## Cd2ZnSe3 (Cc)
r²SCAN results
calculated energy gap: 1.23 eV
expt.: Cd2ZnSe3 (alloy, P63mc): band gap = 1.99 eV (295 K, photoluminescence)

## HfCuSiAs (P4/nmm)
r²SCAN results
bulk modulus: 136 GPa